Calculated properties

At the N12 level, CuYOSe (space group No. 129) (at 2.5 GPa) shows a static dielectric constant of 18.0. According to optB86b-vdW, Pd2In4MgSr (space group No. 71) has a DOS near E_F (about ±0.2 eV) of 0.399 states/eV per atom. At the r²SCAN level, Al4SrBaS4Se4 (space group No. 21) (at 6 GPa) shows a volume of 23.3 Å^3/atom. At the rVV10 level, NaSbOCl4 (space group No. 12) (remark: doubtful) shows a hole effective mass m_h* harmonically averaged over directions of 1.678 m₀. At the GGA-PBEsol level, CdSiN2 (space group No. 122) (remark: without LO-TO splitting) shows a highest Γ-point phonon frequency of 895 1/cm. According to PET-OMAD-S (machine-learned potential), SnSi9 (space group Imm2) has a bulk modulus B_0 of 81 GPa. At the GGA-PBEsol level, Ba2TaNO3 (space group Cmcm) shows a formation energy from the elements of -2.59 eV atom⁻¹. At the GW (G0W0 from PBEsol) level, PbK2Br4 (space group No. 12) shows a calculated band-gap energy of 4.40 eV. According to LDA, NiCo3 (space group No. 221) (at 6 GPa) has a volume of 9.8 Å^3/atom. At the WC level, Ga2Ir2Gd (space group No. 139) (+2% uniaxial strain along [001]) shows a DOS near E_F (about ±0.2 eV) of 0.573 states/eV per atom, a degree of spin polarisation around E_F of -10.40 % and a maximum local spin moment of 6.965 μB. At the HSE level, strontium trisulfide (space group No. 41) (on the lattice of BaS3) shows a ⟨d_NN⟩ of 2.317 Å and an average nearest-neighbor distance at the 9-coordinate Sr site of 3.314 Å. According to GGA-PBEsol, B4 zinc oxide (-1% uniaxial strain along [1-100]) has a strain energy per atom of 0.420 meV atom⁻¹ and an applied uniaxial stress (σ > 0 for tension) of -1.131 GPa. At the LDA level, BiNiLa (space group No. 216) (+1.2% shear strain between [001] and [110]) shows a strain energy per atom of 0.316 meV atom⁻¹ and a shear stress τ of 0.353 GPa. According to GGA-PBEsol, zinc blende cadmium sulfide (+1% biaxial strain in the (111) plane) (remark: without LO-TO splitting) has a highest Γ-point phonon frequency of 230 1/cm. In the lab, CdS (F-43m) shows a highest zone-centre phonon of 246 cm⁻¹ (film, 4.1 nm, 100 K, in situ resonant Raman). At the HSE level, CuNiLaSi (space group No. 186) (on the lattice of SrNiCuSi) shows a DOS near E_F (about ±0.2 eV) of 0.535 states/eV per atom. According to PET-OMAD-S (machine-learned potential), W4NbZr (space group No. 216) has a VRH shear modulus G of 83.27 GPa, a Hill Young's modulus E_H of 222.7 GPa, an elastic stiffness c11 of 322.6 GPa, an elastic stiffness c12 of 179.8 GPa, an elastic stiffness c44 of 92.27 GPa and a Poisson's ratio (Voigt–Reuss–Hill average) of 0.337.